Calculated properties

Within r²SCAN, strontianite (SrCO3) in Pnma is found to have a cell volume per atom of 12.9 Å³/atom. When it is measured, the volume is 12.95 Å³/atom (diffraction).